Calculated properties

We ran M05 on PbFCl-type BiOBr and found that its theoretical smallest direct gap is 4.622 eV. Experiment gives BiOBr (P4/nmm) a smallest direct gap of 3.0 eV (293 K, optical absorption).
We ran HSE06+D3 on C4H8N2O4 (C2/m, No. 12) (strained +1.2% in shear between [100] and [010]) and found that its theoretical smallest direct gap is 4.583 eV, its energy relative to the unstrained cell is 0.044 meV/atom and its shear stress is 0.136 GPa.
We ran DFT-HSE06 on PbCd4Te5 (Imm2) and found that its theoretical smallest direct gap is 2.053 eV.
When C16H12O2 (P2_1, No. 4) is calculated with r2SCAN+D3(BJ)-ATM, the theoretical smallest direct gap is 3.031 eV.
We ran HSE06+D3(BJ) on C6Al2Cl10N2S4 (P-1, No. 2) and found that its theoretical smallest direct gap is 1.473 eV.
We ran DD-r2SCANH on Ba8Te3SeH8 (C2/m, No. 12) and found that its theoretical smallest direct gap is 2.953 eV.
We ran r2SCAN+rVV10 on C5H4F2OS2 (C2/c) (+1% biaxial strain in the (100) plane) and found that its theoretical smallest direct gap is 3.506 eV.
When Al3B3N3SbP2 (P31m) (+1.5% biaxial strain in the (0001) plane, other dimensions held) is calculated with GW (G₀W₀@HSE06), the theoretical smallest direct gap is 1.702 eV and the median energy of the optical transitions is 6.891 eV.
When wurtzite CdS (initially wurtzite) is calculated with WC, the theoretical smallest direct gap is 1.057 eV. In the lab, it shows a band gap of 2.53 eV (wurtzite, 300 K).
When the K-Li-La-Bi compound KLi2LaBi2 (P-3m1, No. 164) is calculated with GW (G₀W₀@HSE06), the theoretical smallest direct gap is 1.694 eV.
When the beryllium zinc sulfide Be2Zn5S7 (R3m, No. 160) ((0001) biaxial strain, ε = +3%) is calculated with PBEsol+D4, the theoretical smallest direct gap is 2.537 eV.
We ran rev-vdW-DF2 on C6NH6Br3 (P2_1/m, No. 11) ((001) biaxial strain, ε = -3%) and found that its theoretical smallest direct gap is 3.418 eV.
We ran evGW@r2SCAN on the barium zinc sulfide Ba2ZnS3 (Pnma, No. 62) and found that its theoretical smallest direct gap is 3.553 eV. Measurements on it find a band gap of 3.18 eV (powder, optical absorption spectrum).
We ran AK13 on Ga2SeS (P2/m, No. 10) and found that its theoretical smallest direct gap is 2.287 eV.
We ran GW (G₀W₀@r2SCAN) on wurtzite-kesterite Cu2ZnSiS4 and found that its theoretical smallest direct gap is 2.656 eV. Experimentally, Cu2ZnSiS4 (wurtz-stannite, Pmn21) has a smallest direct gap of 3.32 eV (300 K).
When GeSb4S7 (P-3m1, No. 164) ((0001) biaxial strain, ε = +1.5%) is calculated with DFT (LDA), the theoretical smallest direct gap is 0.312 eV.
We ran revM11 on the magnesium zinc mercury telluride MgZn3Hg2Te6 (C2, No. 5) (ε_biax = +1.6% in the (001) plane, all other strains zero) and found that its theoretical smallest direct gap is 5.388 eV.
We ran GW (G₀W₀@r2SCAN) on NaBaHgBi (F-43m) (+0.5% biaxial strain in the (111) plane) and found that its theoretical smallest direct gap is 1.221 eV.
When C5N4 (R3c, No. 161) ((11-20) biaxial strain, ε = +3%) is calculated with DFT (LDA), the theoretical smallest direct gap is 6.026 eV.
We ran optB86b-vdW on Mg4Te2I3Br (Cm, No. 8) and found that its theoretical smallest direct gap is 1.531 eV.
We ran vdW-DF3-opt2 on the potassium gallium sulfide KGaS2 (I-42d, No. 122) and found that its theoretical smallest direct gap is 2.372 eV.
When C10H12N2 (Cc, No. 9) (under 2 GPa) is calculated with HSE06+D3(BJ), the theoretical smallest direct gap is 3.906 eV.
We ran DFT-r2SCAN on B-type Y2O3 and found that its theoretical smallest direct gap is 4.781 eV. In experiments on Y2O3 (cubic, Ia-3), the band gap is 5.6 eV.
When Rb2TeBr2Cl2I2 (C2/m) (-4.5% uniaxial strain along [010], other dimensions held) is calculated with GW (G₀W₀@PBEsol), the theoretical smallest direct gap is 3.429 eV.
We ran HSE06+D3 on C24H15F6O8SbS8 (P-1, No. 2) and found that its theoretical smallest direct gap is 0.361 eV.
When Cs2AgBiCl6 double perovskite ((001) biaxial strain, ε = -2.25%) is calculated with DSH, the theoretical smallest direct gap is 4.902 eV.
When C17H10N5O8Se4 (P-1, No. 2) is calculated with HSE06+D3(BJ) (remark: doubtful: the cell isn't fully relaxed), the theoretical smallest direct gap is 1.284 eV, the hole mass (harmonic mean over directions) is 2.843 m_e, the shear modulus (Hill average) is 5.55 GPa, the Young's modulus (Hill average) is 14.73 GPa and the Poisson's ratio (Hill average) is 0.326.
We ran mBJ on Al7P4Sb3 (R3, No. 146) (ε_biax = -3% in the (11-20) plane, all other strains zero) and found that its theoretical smallest direct gap is 1.996 eV.
We ran DFT (LDA) on Y2SnGeO7 (Cm, No. 8) and found that its theoretical smallest direct gap is 3.497 eV.
We ran DFT-r2SCAN on the magnesium titanium tin oxide Mg4TiSnO8 (P-1, No. 2) ((001) biaxial strain, ε = -1.5%) and found that its theoretical smallest direct gap is 3.185 eV.
When C13H11Br2N2Sb (Cm, No. 8) ((001) biaxial strain, ε = +2%) is calculated with LAK, the theoretical smallest direct gap is 2.319 eV.
We ran DFT-HSE06 on NaCaSbCl6 (P312) and found that its theoretical smallest direct gap is 4.242 eV.